Computed values

B<sub>2</sub>NP (space group #164) | DFT-LDA | DOS near E<sub>F</sub> (about ±0.2 eV) 0.276 states/eV per atom | mean carrier speed at the Fermi energy 9.923 10⁵ m/s
ZrTiV<sub>2</sub>N<sub>4</sub> (space group #10) | DFT (PBE) (remark: doubtful) | DOS near E<sub>F</sub> (about ±0.2 eV) 0.547 states/eV per atom
TaPbS<sub>2</sub> (space group #194) | PBE+SOC (remark: doubtful) | DOS near E<sub>F</sub> (about ±0.2 eV) 0.372 states/eV per atom
SnSiGe2 (space group P-4m2), -0.75% biaxial strain in the (100) plane | DFT (PBE) | DOS near E<sub>F</sub> (about ±0.2 eV) 0.025 states/eV per atom | strain energy 1.280 meV/atom | avg. in-plane stress (+ = tension) -0.991 GPa
PtReSe<sub>4</sub> (space group #156), pressurized to 1.5 GPa | DFT-LDA | DOS near E<sub>F</sub> (about ±0.2 eV) 0.636 states/eV per atom | spin polarization around the Fermi energy 61.11 % | max. atomic spin moment m<sub>s</sub> 0.617 μB
CaMnBi<sub>2</sub> (space group #129), biaxially strained by -3% in the (110) plane | DFT (PBE) | DOS near E<sub>F</sub> (about ±0.2 eV) 0.371 states/eV per atom | max. atomic spin moment m<sub>s</sub> 3.605 μB [measured: unstrained CaMnBi2 (P4/nmm): ordered moment 3.68 μB (single crystal, for Mn, 50 K, single-crystal neutron diffraction)]
CuNi<sub>3</sub>In<sub>2</sub> (space group #187), +1% equibiaxial strain in (0001), other strain components zero | DFT (PBEsol) (remark: doubtful) | DOS near E<sub>F</sub> (about ±0.2 eV) 0.490 states/eV per atom | avg. in-plane stress (+ = tension) 2.914 GPa
rock-salt TiN (space group Fm-3m) | r2SCAN meta-GGA | DOS near E<sub>F</sub> (about ±0.2 eV) 0.409 states/eV per atom | mean carrier speed at the Fermi energy 7.298 10⁵ m/s